crystal, space group, system, theory, remark, result, expt.
Ti6CN5, Cmmm, "neutral B interstitial, 24-atom cell, from the pure elements", PET-OMAD-S (machine-learned potential), -, energy of formation 4.52 eV, -
In2Ga2AlAs5, R3m, "neutral Al-on-In antisite (site 1 of 2), 40-atom cell", DFT-PBE, -, average outward breathing displacement of the defect's nearest neighbours -0.139 Å; maximum atomic displacement in the host lattice 0.178 Å, -
trigonal TaNbN(11-20) surface, "P3m1, no. 156", 6.2-Å-thick slab, DFT-PBEsol, -, density of states within about 0.2 eV of the Fermi energy 0.777 states/eV per atom, -
hexagonal CaZnCu4, "P-6m2, no. 187", -, DFT-PBEsol, -, ρ_calc 6.647 g cm⁻³; nearest-neighbor distance averaged over all atoms 2.554 Å; lattice parameter a 5.094 Å; lattice constant c 3.997 Å; average nearest-neighbor distance around Cu (CN = 6) 2.490 Å; average nearest-neighbor distance around Zn (CN = 6) 2.489 Å, -
rhombohedral PbCdS2(11-20) surface, "R-3m, no. 166", 8.0-Å-thick slab, DFT-PBEsol, -, ionization potential 4.89 eV, -
Sn2Si3Ge5, Cm, "Sb substituting for Ge (site 2 of 5), 1 in 15", PET-OMAD-S (machine-learned potential), -, substitutional energy 0.54 eV, -
monoclinic ordered Si0.5Ge0.5(010) surface, "C2/c, no. 15", 11.8 Å film with H-terminated surfaces, HSE06@PBE, -, computed smallest valence-to-conduction band gap at the same k-point 1.556 eV, -
tetragonal SrGa4(100) surface, "I4/mmm, no. 139", 6.6-Å-thick slab, PBE+D3(BJ), doubtful, density of states within about 0.2 eV of the Fermi energy 0.563 states/eV per atom, -
tetragonal ordered AlP0.4As0.6(100) surface, "I-4m2, no. 119", 5.9-Å-thick slab, DFT-PBEsol, -, nearest-neighbor distance averaged over all atoms 2.392 Å; geometric slab thickness excluding atomic radii 4.476 Å; smallest interatomic separation 2.345 Å, -
ZrTiO4, Pmn21, "(100) surface, 5.8 Å film", hybrid DFT (HSE06), -, ionization potential 8.62 eV, -
hexagonal ordered Ta0.5Nb0.5N(11-20) surface, "P-6m2, no. 187", 7.4-Å-thick slab, DFT-PBEsol, -, surface energy 2.90 J/m², -
trigonal ordered HgS0.5Se0.5(11-20) surface, "P3m1, no. 156", 10.6-Å-thick slab, DFT (r2SCAN), -, computed smallest valence-to-conduction band gap at the same k-point 0.811 eV, -
PtSSe, P21/m, -, vdW-DF-cx, -, computed bandgap 0.00 eV, -
tetragonal CaZrPt6, "P4/mmm, no. 123", "neutral v_Pt defect (next to 8 Pt and 4 Zr), vs. pure elements, 32 atoms/cell", PET-OMat-S (machine-learned potential), -, energy of formation 1.80 eV, -
trigonal PtTe2(10-10) surface, "P-3m1, no. 164", 7.0-Å-thick slab, DFT (LDA), -, WF 5.07 eV, "PtTe2 (1T, P-3m1): work function = 4.65 eV (single crystal, (001) face, ultraviolet photoelectron spectroscopy)"
2-MnP4, -, "Fe_Mn defect, 16.7% Fe-doped", DFT-PBE, -, computed maximum bandgap in the neighbourhood of the Fermi energy 0.261 eV; computed gap between the highest occupied and lowest unoccupied levels 0.261 eV, "undoped MnP4 (monoclinic 8-layer (8L), C2/c): band gap = 0.28 eV (single crystal, thermal gap, twice the resistivity activation energy, resistivity vs temperature)"
monoclinic PtPdTe2Se2, "Pm, no. 6", "P_Te defect (next to 2 Pd and 1 Pt), 1 in every 8 substituted", MACE-MPA-0 (machine-learned potential), -, substitutional energy 0.61 eV, -
rhombohedral Al2NP, "R3m, no. 160", -, DFT-PBEsol, -, G_H 43.18 GPa; modulus of elasticity (Hill average) 114.4 GPa; elastic stiffness c11 156.9 GPa; elastic stiffness c12 70.13 GPa; elastic stiffness c13 74.40 GPa; elastic stiffness c33 250.8 GPa, -
orthorhombic ordered NiGe0.5Si0.5, "Pmc21, no. 26", -, SevenNet-0 (machine-learned potential), -, B_0 148 GPa, -
coesite (SiO2), -, "Ag_Si defect (site 1 of 2), 1 in every 8 substituted", DFT (r2SCAN), -, lattice parameter a 7.176 Å; b-axis lattice constant 12.35 Å; lattice constant c 7.145 Å; average bond length at the dopant site (4 nearest neighbors) 2.028 Å; relative change in volume per atom 0.538 %, -
α-NaAlO2, "R-3m, no. 166", "Ge_Al defect, 1 in every 16 substituted", DFT-PBEsol, -, substitutional energy 5.75 eV, -
monoclinic Pb2Sn2S3Se3, "C2/m, no. 12", -, rVV10, -, density of states within about 0.2 eV of the Fermi energy 0.454 states/eV per atom, -
monoclinic SeS2, "C2, no. 5", -, PBE+D3(BJ), doubtful, V/N 23.3 Å^3/atom, -
cubic Ba3CaTi4O12, "Im-3m, no. 229", -, DFT (r2SCAN), doubtful, hole effective mass m_h* harmonically averaged over directions 1.190 m₀, -
trigonal CoNiCu2Al6(11-20) surface, "P3m1, no. 156", 4.0-Å-thick slab, DFT-PBEsol, -, nearest-neighbor distance averaged over all atoms 2.409 Å; geometric slab thickness excluding atomic radii 2.254 Å; smallest interatomic separation 2.339 Å, -
elpasolite Cs2KCrF6, -, -, DFT (r2SCAN), -, V/N 18.2 Å^3/atom, volume = 18.25 Å³/atom (diffraction)
chalcopyrite MgSnAs2, I-42d, "(110) surface, 6.5 Å film", DFT-PBE, -, E_vac − E_CBM 4.59 eV, -
Nb2CS2, R-3m, "sheet, 1 layer", r2SCAN+D3(BJ), doubtful, WF 5.74 eV, -
trigonal ordered Si0.25Ge0.75(11-20) surface, "P3m1, no. 156", 6.0 Å film with H-terminated surfaces, DFT-PBE, -, E_vac − E_CBM 3.13 eV, -
hexagonal La2O3, -, "As_O defect (4-fold site), 1 in every 18 substituted", hybrid DFT (HSE06), -, computed maximum bandgap in the neighbourhood of the Fermi energy 2.722 eV; computed gap between the highest occupied and lowest unoccupied levels 0.000 eV; total spin magnetic moment of the cell 1 μ_B; maximum site-projected spin moment 0.475 μ_B, undoped La2O3 (P-3m1): band gap = 6.0 eV
tetragonal BaZn2P2, "I4/mmm, no. 139", "neutral v_Zn defect, 25-atom host supercell", DFT-PBEsol, doubtful, density of states within about 0.4 eV of the Fermi energy 0.293 states/eV per atom, -
tetragonal Ce2BiO2, "I4/mmm, no. 139", -, DFT-PBEsol, doubtful, density of states within about 0.2 eV of the Fermi energy 1.995 states/eV per atom, -